Simulation summary

| Crystal | Space group | System | Method | Remark | Volume [Å³ per atom] | experiment |
|---|---|---|---|---|---|---|
| Li₄CuNCl₂ | Immm | - | HSE06 | - | 16 | - |
| hexagonal delafossite ScCuO₂ | - | -2% axial strain in the [0001] direction | rigid-ion Morse (force field) | - | 13 | unstrained ScCuO2 (P63/mmc): volume 12.79 Å³/atom (300 K, diffraction) |
| SrZn₂GeSi | Fmm2 | - | PET-OMAD-S (machine-learned potential) | - | 19 | - |
| In₆P₅As | P4̄m2 | - | PET-OMAD-S (machine-learned potential) | - | 26 | - |
| Ra₂ZrSnO₆ (radium zirconium tin oxide) | Fm3̄m | - | PBEsol | - | 15 | - |
| AlInO₂Cl₂ | Pmm2 | - | rVV10 | - | 17 | - |
| Pb₂AlTaO₆ (lead aluminum tantalum oxide) | Fm3̄m | pressure: 3 GPa | PBEsol | - | 12 | - |
| MnTeF | P3m1 | - | r2SCAN+rVV10 | not the ground state | 20 | - |
| B1 yttrium nitride | - | +3% axial strain in the [001] direction | optB88-vdW | - | 15 | unstrained YN (Fm-3m): volume 14.65 Å³/atom (diffraction) |
| intermetallic Ti₄IrPt | P4/mmm | - | r2SCAN | - | 16 | - |
| intermetallic Pt₂Au | Fmmm | - | OFR2 | - | 16 | - |
| TiNiSi4 | R-3m | - | LDA | - | 14 | - |
| ordered HfTe₂.₅Se₀.₅ | Pm | - | r2SCAN+D3(BJ) | - | 28 | - |
| Sc2ZnGeN4 | I-4 | - | PET-OMAD-S (machine-learned potential) | - | 13 | - |
| Mg4RhZn | P4/mmm | - | r2SCAN | - | 18 | - |
| TaCr2 | Fd-3m | - | r2SCAN | - | 14 | TaCr2 (P63/mmc): volume 14.11 Å³/atom (diffraction) |